Computed values

| crystal | symmetry | case | method | remark | result | experiment |
|---|---|---|---|---|---|---|
| Al6RuRh5 | No. 65 | - | HSE06 | - | bulk modulus 221 GPa | - |
| CuNi6Os | No. 123 | - | r2SCAN+rVV10 | - | volume 10.9 Å^3/atom | - |
| ScGe2 | No. 63 | - | PBEsol | - | ΔE_f -0.66 eV atom⁻¹ | - |
| Fe5Ge | No. 65 | - | LDA | - | magnetization M 1.86 μB/atom | - |
| RhMnNi2Se8 | C2/m | at 1 GPa | rVV10 | not the ground state | near-Fermi-level density of states (DOS, window half-width ≈ 0.4 eV) 0.481 states/eV per atom; electron spin polarization in an energy window around E_F -8.34 %; largest on-site spin moment 2.812 μB | - |
| BaBe2CdB2O6F2 | P-3 | - | r2SCAN | - | ΔE_f -2.94 eV atom⁻¹ | - |
| CuCdAlO3 | Cm | - | SevenNet-l3i5 (machine-learned potential) | - | ΔE_f -1.56 eV atom⁻¹ | - |
| SnCd2PbS4 | No. 47 | - | LDA (VWN) | - | near-Fermi-level density of states (DOS, window half-width ≈ 0.2 eV) 0.168 states/eV per atom | - |
| TiZrC2 | No. 164 | - | r2SCAN+SOC | - | volume 11.6 Å^3/atom | - |
| Sn6AuNi | No. 148 | - | r2SCAN | - | near-Fermi-level density of states (DOS, window half-width ≈ 0.2 eV) 0.400 states/eV per atom | - |
| CoCu3Al | I4mm | - | PBEsol | doubtful: the cell is unstable against strain in DFT | c11 152.6 GPa; c12 182.3 GPa; c13 142.5 GPa; c33 192.0 GPa; c44 119.4 GPa | - |
| Zn7S3Se4 | No. 44 | (001) in-plane biaxial strain of +1%, no out-of-plane cell relaxation | HSE06 | - | calculated VBM–CBM gap 2.51 eV | - |
| C16H16N2S4 | No. 2 | under 4 GPa pressure | optB88-vdW | - | CBM effective mass 1.80 m_e | - |
| C18H12N2O2 | C2 | at 2 GPa | r2SCAN+D3(BJ) | - | calculated VBM–CBM gap 2.85 eV | - |
| Mo2TiWTe8 | No. 44 | under uniaxial strain of +2.4% in the [010] direction | optPBE-vdW | - | near-Fermi-level density of states (DOS, window half-width ≈ 0.4 eV) 0.490 states/eV per atom | - |
| AlAuCa | No. 62 | - | r2SCAN | - | a 7.300 Å; cell parameter along the b axis 4.505 Å; unit cell dimension c 7.760 Å; density ρ 6.873 g/cc; average distance from each atom to its closest neighbor 2.785 Å | a = 7.282, b = 4.503, c = 7.789 Å (X-ray diffraction, on the paper's own axes) |